Simulation summary

LiUO3 in R-3c | DFT-PBEsol | ΔH_f -2.9 eV per atom; vs experiment: LiUO3 (R3c): formation enthalpy -1522.3 kJ/mol, or -3.1555 eV/atom (298.15 K)
W₂MoSe₃Te₃ in P3m1, No. 156 | DFT (LDA) (remark: doubtful: it includes the strain energy of another functional's geometry) | ΔH_f -0.2 eV per atom
AlAgFBr₃ in P1, No. 1 | DFT-PBEsol | ΔH_f -1.4 eV per atom
CuMo in R3̄m, No. 166 | RPA@r2SCAN | ΔH_f 0.4 eV per atom
RuCaC in P4/nmm, No. 129 | r2SCAN+SOC | ΔH_f 0.0 eV per atom
Mg8Pt4Pd2ZnAu in P2/m | BEEF-vdW | ΔH_f -0.7 eV per atom
TaSi₃C₂Ge₂ in P4̄m2, No. 115 | SevenNet-l3i5 (machine-learned potential) | ΔH_f 0.2 eV per atom
WMoV₂S₈ in Pmm2, No. 25 | r2SCAN-L (remark: doubtful: it includes the strain energy of another functional's geometry) | ΔH_f -1.0 eV per atom
Sb₄S₃ in R3̄m, No. 166 | BEEF-vdW | ΔH_f -0.2 eV per atom
In₅AgLa in P4/mmm, No. 123 | MS-B86bl (remark: doubtful: it includes the strain energy of another functional's geometry) | ΔH_f -0.3 eV per atom
CoRh3Sb4P4 in P1 | DFT-r2SCAN | ΔH_f -0.5 eV per atom
InTa₄C₂As in P6̄m2, No. 187 | AM05 (remark: doubtful: it includes the strain energy of another functional's geometry) | ΔH_f -0.5 eV per atom
GaIrTiSr in F4̄3m, No. 216 | DFT-PBEsol | ΔH_f -0.1 eV per atom
CuLa₂LiO₂S₂ in P4̄m2, No. 115 | DFT-PBEsol | ΔH_f -2.4 eV per atom
Ti₂CSn in Ama2, No. 40 | DFT-PBEsol | ΔH_f 0.3 eV per atom
BaSi₇P₁₀ in P1, No. 1 | PBEsol+D3 (remark: doubtful: it includes the strain energy of another functional's geometry) | ΔH_f -0.3 eV per atom
LaLuAl2O6 in Imm2 | MACE-MPA-0 (machine-learned potential) | ΔH_f -3.4 eV per atom
SnHgSTe in P2/m, No. 10 | DFT-r2SCAN | ΔH_f -0.2 eV per atom
CBrN in Pmmn, No. 59 | SevenNet-l3i5+D3(BJ) (machine-learned potential) | ΔH_f 0.3 eV per atom; vs experiment: formation enthalpy 33.58 kcal/mol (298 K)
NiTiSi₃ in Cmmm, No. 65 | DFT-HSE06 | ΔH_f -0.4 eV per atom
Ga₃Pd₂RhLa₃ in P6̄2m, No. 189 | LAK (remark: doubtful: it includes the strain energy of another functional's geometry) | ΔH_f -0.8 eV per atom
CoIr₂W in Ama2, No. 40 | SCAN (remark: doubtful: it includes the strain energy of another functional's geometry) | ΔH_f -0.3 eV per atom
Ni₃C in P6₃22, No. 182 | OFR2 (remark: doubtful: it includes the strain energy of another functional's geometry) | ΔH_f 0.0 eV per atom; vs experiment: Ni3C (R-3c): formation enthalpy 9.2 kcal/mol (298 K)
RuP₄ in C222₁, No. 20 | DFT-HSE06 | ΔH_f -0.6 eV per atom
BeHg₅S₃Se₃ in P3m1, No. 156 | N12 | ΔH_f -0.2 eV per atom
Ga₃In₅P₄As₄ in R3m, No. 160 | DFT-r2SCAN | ΔH_f -0.4 eV per atom
C12H8N2Te4 in P-1 | rVV10 | ΔH_f 0.2 eV per atom
Sn₂Cd₂MgO₅ in Cm, No. 8 | DFT-r2SCAN (remark: doubtful: it includes the strain energy of another functional's geometry) | ΔH_f -1.5 eV per atom
MnFeSe₃ in P2₁/m, No. 11 | mBEEF (remark: doubtful: it includes the strain energy of another functional's geometry) | ΔH_f -0.3 eV per atom
C₃H₇NO₂ in P1̄, No. 2 | DFT-r2SCAN (remark: doubtful: it includes the strain energy of another functional's geometry) | ΔH_f -0.5 eV per atom; vs experiment: formation enthalpy -517.1 kJ/mol
InZnCe in P6₃/mmc, No. 194 | SevenNet-l3i5 (machine-learned potential) | ΔH_f -0.4 eV per atom
C₆H₄BrNO in P2₁, No. 4 | HSE06+D3(BJ) (remark: doubtful: it includes the strain energy of another functional's geometry) | ΔH_f 0.1 eV per atom